Computed values

Sc5IrPd4 intermetallic [P4/mmm] by DFT-r2SCAN → E_form -0.95 eV per atom
C8H6EuNO8 [P-1] by r2SCAN+rVV10 → bulk modulus B 23 GPa
La8Rh2Ir3 [C2/m] by DFT-r2SCAN → La 5d orbital occupancy per atom 2.0, occupied La 5d band center relative to the Fermi level -2.25 eV, La 4f orbital occupancy per atom 0.2, occupied La 4f band center relative to the Fermi level -2.27 eV, Rh 4d orbital occupancy per atom 8.4, occupied Rh 4d band center relative to the Fermi level -2.53 eV
C12H10ClIN2 [P-1] by r2SCAN+rVV10 → elastic shear modulus 4.3 GPa, Young's modulus 11.5 GPa, Poisson ratio 0.35, calculated density 1.92 g/cc, incompressibility K 11.9 GPa, universal anisotropy index (5G_V/GR + KV/KR − 6) 3.1
CoNi3Si8 (cobalt nickel silicide) [Pm-3m] by DFT-r2SCAN → D(EF) 0.14 per eV per atom
Ag2Br8RbTe [P-1] by r2SCAN+rVV10 → energy above the ground-state hull 57 meV/atom, crystal binding energy relative to isolated atoms 2.42 eV per atom, calculated density 4.71 g/cc, formation energy per atom including spin-orbit coupling -0.621 eV per atom
NaGaH3BP2O10 [C2/c] by DFT-r2SCAN → electron density-of-states effective mass 0.52 m_0, effective density of states in the conduction band at 300 K 9.4e+18 cm^-3, energy of the next conduction band above the lowest one 2.06 eV, hole mass 9.7 m_0, valence-band density-of-states effective mass 15 m_0, hole effective density of states (Nv) at 300 K 1.4e+21 cm^-3
Sc4Bi2O (scandium bismuth oxide) [I4/mmm] by DFT-r2SCAN → DOS(EF) (with SOC) 0.52 per eV per atom
HfO4Si [I41/amd] by DFT-r2SCAN → rate of change of the band gap with pressure 24.7 meV/GPa, calculated change in band gap per unit volumetric strain -5.82 eV, calculated derivative of the smallest direct gap with respect to ln V -7.10 eV, incompressibility K 235 GPa
GaP2S3Sc6 [C2/m] by DFT-r2SCAN → volume 18.7 A^3/atom
Pd6AuTe [Fm-3m] by DFT-r2SCAN → volume-normalized absorption cross section of a small nanosphere in water (400–700 nm) 15 μm²/μm³, volume-normalized absorption cross section of a small nanosphere in water (700–1350 nm) 3.8 μm²/μm³
Rb3K3HgBr8 (rubidium potassium mercury bromide) [R-3m] by r2SCAN+rVV10 → E_form -1.68 eV per atom
ZnAu2O4 [I41/a] by DFT-r2SCAN → energy above the ground-state hull 49 meV/atom, crystal binding energy relative to isolated atoms 3.37 eV per atom, calculated density 10.38 g/cc, formation energy per atom including spin-orbit coupling -0.586 eV per atom
CaAgBi intermetallic [Pnma] by r2SCAN+rVV10 → volume 26.1 A^3/atom
SiTe4V4 [Pbam] by r2SCAN+rVV10 → ⟨V_Bader⟩(V) 10.9 Å³, ⟨V_Bader⟩(Si) 14.6 Å³, ⟨V_Bader⟩(Te) 37.6 Å³
GeSb2Te4 [R3m] by r2SCAN+rVV10 → bulk modulus divided by modulus of rigidity 1.49, longitudinal wave speed cL 3.13 km s⁻¹, speed of sound (transverse waves) 1.86 km s⁻¹, average acoustic velocity 2.06 km s⁻¹, θD 195 K, amorphous limit of the lattice thermal conductivity 0.39 W/m-K; vs expt.: GeSb2Te4 (trigonal layered septuple-layer structure with Ge/Sb site disorder, R-3m): Debye temperature = 164 K (single crystal, calorimetric, low-temperature heat capacity fit)
PbFePa2O8 [I-4] by DFT-r2SCAN → volume magnetization μ0M 0.35 T, electron spin polarisation at εF 23 %
ordered Hf0.5Ti0.5Ir3 [P4/mmm] by DFT-r2SCAN → 11 component of the elastic stiffness tensor in Voigt notation 572 GPa, 12 component of the elastic stiffness tensor in Voigt notation 119 GPa, 13 component of the elastic stiffness tensor in Voigt notation 235 GPa, 33 component of the elastic stiffness tensor in Voigt notation 464 GPa, 44 component of the elastic stiffness tensor in Voigt notation 234 GPa, 66 component of the elastic stiffness tensor in Voigt notation 116 GPa
ScMgZrTi [P4mm] by DFT-r2SCAN → D(EF) 0.76 per eV per atom
Mn2Pt9Zn intermetallic [P4/mmm] by DFT-r2SCAN → volume 14.9 A^3/atom
MgMnTiS4 (magnesium manganese titanium sulfide) [Imma] by DFT-r2SCAN → 11 component of the elastic stiffness tensor in Voigt notation 120 GPa, 12 component of the elastic stiffness tensor in Voigt notation 39.8 GPa, 13 component of the elastic stiffness tensor in Voigt notation 58.6 GPa, 22 component of the elastic stiffness tensor in Voigt notation 113 GPa, 23 component of the elastic stiffness tensor in Voigt notation 67.4 GPa, 33 component of the elastic stiffness tensor in Voigt notation 96.3 GPa
SrSeO3 [Pnma] by DFT-r2SCAN → c-axis hole effective mass 1.2 m_0, hole eff. mass (b direction) 3.6 m_0
Cs3Mn2Br8 (cesium manganese bromide) [R-3m] by r2SCAN+U+rVV10 → D(EF) 0.60 per eV per atom
V4W4Cr intermetallic [I4/mmm] by DFT-r2SCAN → volume-normalized absorption cross section of a small nanosphere in water (400–700 nm) 10 μm²/μm³, volume-normalized absorption cross section of a small nanosphere in water (700–1350 nm) 4.3 μm²/μm³
LiAgThSe3 (lithium silver thorium selenide) [Cmcm] by r2SCAN+rVV10 → E_form -1.32 eV per atom
CaY2Cu4Ga2 intermetallic [C2/m] by DFT-r2SCAN → volume 19.1 A^3/atom
ZnInCrSe4 (zinc indium chromium selenide) [Imma] by DFT-r2SCAN → bulk modulus B 70 GPa
C6H18FeHgN4S5Sb2 [P-1] by r2SCAN+rVV10 → 45 component of the elastic stiffness tensor in Voigt notation -0.2 GPa, 46 component of the elastic stiffness tensor in Voigt notation 0.3 GPa, 56 component of the elastic stiffness tensor in Voigt notation 0.8 GPa
RbPrSe2 (rubidium praseodymium selenide) [R-3m] by r2SCAN+rVV10 → hole effective mass in the ab plane 0.56 m_0, c-axis hole effective mass 3.0 m_0
Fe2CoGa intermetallic [F-43m] by DFT-r2SCAN → Bader partial charge averaged over Fe sites 0.10 e, Bader partial charge averaged over Co sites -0.28 e, Bader partial charge averaged over Ga sites 0.08 e
Rh3Cu intermetallic [C2/m] by DFT-r2SCAN → hyperbolic bandwidth 0.00 eV, interband ε2 averaged over 800–2500 nm 104
La2RhSi (lanthanum rhodium silicide) [Amm2] by DFT-r2SCAN → volume-normalized absorption cross section of a small nanosphere in water (400–700 nm) 17 μm²/μm³, volume-normalized absorption cross section of a small nanosphere in water (700–1350 nm) 5.4 μm²/μm³